ordered Na$_{0.5}$Li$_{0.5}$H$_2$N (Fdd2, No. 43); revPBE+D3(BJ); calculated band gap 2.60 eV
K2PtF6 (P-3m1), (10-10) surface, 10.2 Å film; HSE06@PBE; calculated band gap 4.67 eV
Rh$_2$Cu$_3$Al$_5$ (010) (Cm, No. 8), 6.1 Å thick; DFT-PBE; calculated band gap 0.00 eV
IrCoCdSi (110) (P4mm, No. 99), 8.0 Å thick; DFT-r2SCAN; calculated band gap 0.00 eV
L12 FePd$_3$ (Pm$\bar{3}$m, No. 221); DFT-r2SCAN; calculated band gap 0.00 eV; vs measured: band gap 0 eV (a metal, no gap)
VMoW$_2$O$_{10}$ (Cm, No. 8); DFT-PBEsol; calculated band gap 0.00 eV
alpha-Zr (0001) (P6$_3$/mmc, No. 194), 7.8 Å thick; DFT-PBEsol; calculated band gap 0.00 eV; vs measured: bulk Zr (P63/mmc): band gap 0 eV (a metal, no gap)
FeNiB2 (Pmn21), (100) surface, 6.1 Å film; DFT-PBE (remark: doubtful); calculated band gap 0.00 eV
Ag2CO3 (P21/m); DFT-PBE; calculated band gap 0.51 eV; vs measured: optical gap 2.36 eV (from a Tauc plot for an indirect gap, at an unstated temperature, by diffuse reflectance, on a powder)
t-Te (0001), 11.9 Å thick; HSEsol; calculated band gap 0.24 eV; vs measured: bulk Te (P3121): band gap 0.33 eV (0 K)
purple plague (Al$_2$Au), (111) face, 13.9 Å thick; DFT (LDA); calculated band gap 0.00 eV; vs measured: bulk Al2Au (Fm-3m): band gap 0 eV (a metal, no gap)
paraguanajuatite (Bi$_2$Se$_3$), two-dimensional structure, 1 layer thick; PBE+D3(BJ); calculated band gap 0.95 eV; vs measured: Bi2Se3 (tetradymite-type, 6 quintuple layers, R-3m): optical gap 0.5 eV (few layers, film, 6 layers, optical absorption)
Cd$_2$HgSeTe$_2$ (Imm2, No. 44); DFT-r2SCAN; calculated band gap 0.43 eV
hexagonal CdTe (11$\bar{2}$0), 11.7 Å thick; PBE0@PBE; calculated band gap 2.75 eV; vs measured: CdTe (P63mc): band gap 1.47 eV (film, UV-Vis absorption)
ZrO2 (Pca21), (100) surface, 5.3 Å film; PBE0@PBE (remark: doubtful: a label or description may not fit the structure that was computed); calculated band gap 6.42 eV; vs measured: ZrO2 (phase not stated): band gap 5.8 eV (gate oxide)
NaI, (110) film, about 11 Å thick, with Ag for the outermost Na; HSE06@PBE; calculated band gap 2.82 eV